First-principles data

Al2In3NSb4 (space group R3m, no. 160) by PET-OMat-S (machine-learned potential) -> volume 29.6 Å³/atom
C4CaN4PbS4 (space group C2, no. 5) by DFT (r2SCAN) -> volume 18.2 Å³/atom
tetragonal CHN, at a pressure of 6 GPa by vdW-DF-C09 -> volume 8.7 Å³/atom
TiTaW2 (space group Pmmm) by EAM (force field) -> volume 16.7 Å³/atom
Al2GaIn3Sb6 (space group P3m1, no. 156) by PET-MAD-S 1.6+D3(BJ) (machine-learned potential) -> volume 31.6 Å³/atom
Ag5Li (space group Pmmm) by hybrid DFT (HSE06) -> volume 17.3 Å³/atom
B2Ir2LaN (space group I4/mmm, no. 139), under uniaxial strain of +1.6% in the [001] direction by hybrid DFT (HSE06) -> volume 12.7 Å³/atom
indium monosulfide (space group P-6m2, no. 187) by r²SCAN+D3(BJ) -> volume 26.4 Å³/atom [measured: InS (Pnnm): volume 23.29 Å³/atom (diffraction)]